DFT results

| compound | space group | measured | functional | isotropic shear modulus [GPa] | isotropic Young's modulus [GPa] | isotropic Poisson's ratio | elastic constant C11 [GPa] | elastic constant C12 [GPa] | elastic constant C13 [GPa] |
|---|---|---|---|---|---|---|---|---|---|
| zincblende copper(I) chloride | F-43m, #216 | shear modulus 8.78 GPa (zincblende, Hill average from single-crystal stiffnesses, ultrasonic pulse), Young's modulus 24.8 GPa, Poisson's ratio 0.396 (zincblende, Hill average from single-crystal stiffnesses, ultrasonic pulse), C11 45.4 GPa (single crystal, 300 K), C12 36.3 GPa (cubic, single crystal, 298 K) | r²SCANh | 9.31 | 26.4 | 0.419 | 61.8 | 51.0 | 51.0 |
| Be3Mn4Si3O12S | P-43n | - | HSEsol | 48.1 | 128 | 0.332 | 178 | 102 | 102 |
| PrRu4P12 | Im-3, #204 | - | revPBE | 98.4 | 244 | 0.242 | 285 | 94.6 | 94.6 |
| cubic barium stannate | - | shear modulus 99.9 GPa (polycrystal, 95% dense, ultrasonic pulse-echo), Young's modulus 244 GPa (cubic, ceramic), Poisson's ratio 0.22 (ceramic, 298 K, 95% dense, derived from measured E and G) | optB86b-vdW | 96.0 | 236 | 0.230 | 275 | 81.3 | 81.3 |
| mercury telluride | F-43m, #216 | shear modulus 14.6 GPa (290 K, Hill average from single-crystal stiffnesses), Young's modulus 39.4 GPa (290 K, Hill average from single-crystal stiffnesses), Poisson's ratio 0.344 (isotropic average of measured elastic constants), C11 54.1 GPa (300 K), C12 36.6 GPa (zinc blende, 300 K) | BEEF-vdW | 11.0 | 29.4 | 0.333 | 37.4 | 25.2 | 25.2 |
| Bi2MnTe4 | R-3m | - | PBE | 9.86 | 24.1 | 0.223 | 53.4 | 16.5 | 6.3 |
| yttrium nickel borocarbide | I4/mmm, #139 | C11 284 GPa (300 K, time of flight), C12 143.9 GPa (77 K, ultrasonic phase method), C13 125 GPa (300 K, ultrasound) | BEEF-vdW | 71.7 | 190 | 0.323 | 269 | 133 | 136 |
| Be2SiO4 | R-3 | shear modulus 98.9 GPa (phenacite, single crystal, 298 K, isotropic average), C11 341.9 GPa, C12 148 GPa, C13 136 GPa | rev-vdW-DF2 | 95.6 | 244 | 0.274 | 312 | 135 | 86.3 |